Calculated properties

* TaW3Rh2 in Cmmm: r2SCAN electronic DOS in a window of about ±0.2 eV centered on the Fermi energy 0.535 states/eV per atom, direction-averaged Drude plasma frequency 5.819 eV, direction-averaged resistivity scaling figure of merit (ρ0λ) 9.564 10⁻¹⁶ Ω m²
* RhV5Si2 in P-4m2, on the lattice of V5RhGa2: HISS calculated electronic band gap 0.00 eV
* GaK4Br5 in I4, +2% biaxial strain in the (001) plane: HSE06 calculated electronic band gap 4.41 eV
* AgCuGe4P6 in Cm: HSE06 (remark: doubtful) calculated electronic band gap 0.28 eV
* NiAs-type titanium monosulfide, -2.4% uniaxial strain along [1-100]: vdW-DF2 min. optical phonon freq. at Γ (imag. as negative) 204.7 cm-1
* NiPtMoTa in Pmmm: TM atomic volume 14.5 Å^3/atom
* Fe2BaPAs in I4mm, -0.75% uniaxial strain along [100]: PBEsol electronic DOS in a window of about ±0.2 eV centered on the Fermi energy 0.591 states/eV per atom, strain energy 0.443 meV/atom, tension-positive uniaxial stress -1.038 GPa
* Sn2AuIrMg4 in P-6m2: PET-OMAD-S (machine-learned potential) formation energy per atom -0.36 eV/atom
* rock salt gallium telluride, +2.25% biaxial strain in the (001) plane: HSE06 (remark: without LO-TO splitting) top zone-centre optical mode 124 cm-1 [experiment: unstrained GaTe (C2/m): highest zone-centre phonon = 284 cm⁻¹ (Raman scattering)]
* CuNa2AsS4 in I-42m: PBEsol (remark: doubtful: the cell is unstable against strain in DFT) elastic stiffness c11 53.13 GPa, elastic stiffness c12 42.10 GPa, elastic stiffness c13 30.28 GPa, elastic stiffness c33 76.97 GPa, elastic stiffness c44 -6.19 GPa
* SbAsN6 in R3: PET-OMAD-S (machine-learned potential) arithmetic mean of the Voigt and Reuss shear moduli 52.96 GPa, Young's modulus (Voigt–Reuss–Hill average) 132.9 GPa, elastic stiffness c11 107.4 GPa, elastic stiffness c12 58.12 GPa, elastic stiffness c13 39.20 GPa, elastic stiffness c33 435.4 GPa
* Zn2Cd2CaTe5 in R3m, -0.75% uniaxial strain along [0001]: HSE06 atomic volume 34.2 Å^3/atom
* ordered Ga0.5In0.5F2 in C2/c: PBEsol S-wave velocity of the polycrystalline material 2.033 km s⁻¹, Debye temperature ΘD from the average sound velocity 277.7 K
* CaSc2O4 in Fd-3m: MS1 atomic volume 13.7 Å^3/atom [experiment: CaSc2O4 (Pnma): volume = 11.80 Å³/atom (diffraction)]
* GaZnBa in P4/nmm: HSE06 (remark: doubtful: it includes the strain energy of another functional's geometry) formation energy per atom -0.33 eV/atom
* Na2Li4PSb in Pmm2: mBJ electron band mass 1.02 m0
* hydrogen in I4/mmm: HSE06+D3 density ρ 0.159 g cm⁻³ [experiment: H2 (hexagonal, P63/mmc): density = 0.089 g/cm³]
* CoIrW2 in I4/mmm: PBEsol electronic DOS in a window of about ±0.2 eV centered on the Fermi energy 0.492 states/eV per atom, average Fermi velocity 6.378 10⁵ m/s, arithmetic mean of the Voigt and Reuss shear moduli 164.0 GPa, Young's modulus (Voigt–Reuss–Hill average) 422.8 GPa, elastic stiffness c11 452.9 GPa, elastic stiffness c12 316.8 GPa
* magnesium molybdate in Cmcm: r2SCAN (remark: without LO-TO splitting) top zone-centre optical mode 971 cm-1
* Cd2Zn2SeTe3 in Pmm2: Stillinger-Weber (force field) atomic volume 29.5 Å^3/atom
* Sn2NiBa in R-3m: GAM atomic volume 28.9 Å^3/atom
* MgCd4O5 in I-4, -0.75% uniaxial strain along [001]: HSE06 average transverse strain 0.336 %
* ordered CdSi0.5Ge0.5PBi in C2: LDA arithmetic mean of the Voigt and Reuss shear moduli 23.85 GPa, Young's modulus (Voigt–Reuss–Hill average) 62.72 GPa, highest phonon frequency at q = 0 for the cell used in the calculation 415.2 cm-1, excess enthalpy over a mechanical mixture of I212121 CdGePBi and I212121 CdSiPBi -0.901 meV/atom, Poisson's ratio νH in the Hill approximation 0.315, longitudinal acoustic velocity (polycrystalline average) 3.712 km s⁻¹
* HfSrN2 in P4/nmm: HSE06 calculated electronic band gap 2.23 eV